Benchmark for AlB2-type HoB2

Lattice constant a
- calculated, PBE0: 3.274 Å
- calculated, GGA-PBEsol: 3.256 Å
- calculated, revPBE+D3: 3.243 Å
- calculated, HSE06: 3.274 Å
- calculated, GGA-PBE: 3.263 Å
- calculated, LAK: 3.297 Å
- calculated, r²SCAN: 3.278 Å
- calculated, B3LYP: 3.29 Å
- calculated, r2SCAN0: 3.273 Å
- calculated, optB86b-vdW: 3.274 Å
- calculated, optB88-vdW: 3.279 Å
- calculated, BEEF-vdW: 3.28 Å
- calculated, revTPSS: 3.262 Å
- calculated, MS2: 3.245 Å
- measured: 3.281 Å (AlB2 type, polycrystal, X-ray diffraction)
- measured: 3.273 Å (AlB2 type)
- measured: 3.283 Å (polycrystal, powder X-ray diffraction)

Density
- calculated, GGA-PBE: 8.712 g/cm³
- calculated, r²SCAN: 8.69 g/cm³
- measured: 8.8 g/cm³ (AlB2 type, calculated from lattice constants)
- measured: 8.72 g/cm³ (hexagonal, theoretical density)

Volume
- calculated, HSE06: 11.8 Å³/atom
- calculated, optB86b-vdW: 11.82 Å³/atom
- calculated, r²SCAN: 11.88 Å³/atom
- calculated, GGA-PBEsol: 11.61 Å³/atom
- calculated, optB88-vdW: 11.92 Å³/atom
- calculated, HSEsol: 11.6 Å³/atom
- calculated, LDA: 11.33 Å³/atom
- calculated, MS2: 11.62 Å³/atom
- calculated, MACE-MPA-0 (machine-learned potential): 11.69 Å³/atom
- calculated, PBE0: 11.8 Å³/atom
- calculated, SCAN: 11.73 Å³/atom
- calculated, GGA-PBE: 11.91 Å³/atom
- calculated, r2SCANh: 11.84 Å³/atom
- calculated, revPBE: 12.09 Å³/atom
- measured: 11.85 Å³/atom (diffraction)

Lattice constant c
- calculated, LAK: 3.849 Å
- calculated, AM05: 3.79 Å
- calculated, B3LYP: 3.861 Å
- calculated, optB86b-vdW: 3.821 Å
- calculated, vdW-DF-cx: 3.809 Å
- calculated, rev-vdW-DF2: 3.82 Å
- calculated, PBE0: 3.814 Å
- calculated, LDA: 3.768 Å
- calculated, r²SCAN: 3.828 Å
- calculated, GGA-PBEsol: 3.793 Å
- calculated, GGA-PBE: 3.835 Å
- calculated, optB88-vdW: 3.841 Å
- calculated, HSE06: 3.815 Å
- calculated, BLYP: 3.891 Å
- measured: 3.814 Å (AlB2 type)

Net moment
- calculated, WC: 1.274 μB/atom
- calculated, LDA: 1.386 μB/atom
- calculated, GGA-PBE: 1.256 μB/atom
- calculated, r²SCAN: 1.325 μB/atom
- calculated, GGA-PBEsol: 1.251 μB/atom
- calculated, PBE+U: 1.356 μB/atom
- measured: 3 μB/atom (in a field of 5 T, at 2 K, by magnetisation, on a single crystal)
- measured: 3.003 μB (saturation moment per atom, single crystal, 2 K, SQUID magnetization at 5 T along the easy axis)